At the PBE0 level, Ba₂SmInSe₅ (space group Cmc2₁, #36) (remark: 4f levels left out) shows a calculated least direct gap of 2.69 eV.

At the B3LYP level, CuCd(SeO3)2 (space group P21/c) shows a calculated least direct gap of 3.88 eV.

At the PBE0 level, trigonal cesium antimony chloride (space group P321, #150) shows a calculated least direct gap of 3.90 eV. In experiments on Cs3Sb2Cl9 (orthorhombic beta phase, Pnma), the optical gap is 2.86 eV (UV-vis absorption).

According to vdW-DF3-opt2, NaBrO₃ (sodium bromate) (space group P2₁3, #198) has a calculated least direct gap of 4.38 eV.

According to G₀W₀@r2SCAN, marcasite ruthenium diphosphide (using the r²SCAN-relaxed structure) has a calculated least direct gap of 1.39 eV.

At the HSE06+D3 level, RuO2 (space group P42/mnm) shows a calculated least direct gap of 0.59 eV.

According to r2SCAN0, jacobsite (manganese ferrite) (DFT+U geometry obtained with the r2SCAN functional) has a calculated least direct gap of 2.94 eV.

At the G₀W₀@r2SCAN level, RbBa₂P₅O₁₅ (space group Pc, #7) (using the r²SCAN-relaxed structure) shows a calculated least direct gap of 8.81 eV.

According to PBE0, YAB (YAB) (space group R32, #155) has a calculated least direct gap of 8.23 eV. In the lab, it shows an optical gap of 7.29 eV (vacuum-ultraviolet transmission cutoff).

At the evGW0 level, zinc-blende InAs (space group F-43m) (on the r2SCAN+rVV10 structure) shows a calculated least direct gap of 0.38 eV. Measurements on it find a band gap of 0.42 eV (zinc blende).

According to G₀W₀@r2SCAN, KInSe₂ (space group C2/c, #15) (r2SCAN+rVV10 optimized structure) has a calculated least direct gap of 3.14 eV. In experiments on KInSe2 (C2/c), the band gap is 2.71 eV (film, UV/visible spectroscopy).

At the rVV10 level, γ-lithium aluminate shows a calculated least direct gap of 4.47 eV.

According to evGW0, CdI2-type zirconium diselenide (r2SCAN+rVV10 optimized structure) has a calculated least direct gap of 2.14 eV. As measured, it has a smallest direct gap of 1.61 eV.

According to PBE0, CaTa₂O₆ (calcium metatantalate) (space group Pnma, #62) has a calculated least direct gap of 5.88 eV.

At the G₀W₀@HSE06 level, Tl4Nb2S11 (space group P-1) (on the r2SCAN+rVV10 structure) shows a calculated least direct gap of 2.29 eV.

According to B3LYP, demicheleite-(I) (bismuth sulfoiodide) (remark: it relaxed far from the starting structure) has a calculated least direct gap of 3.11 eV. When BiSI (Pnma) is measured, the smallest direct gap is 1.63 eV (room-temperature photoluminescence peak).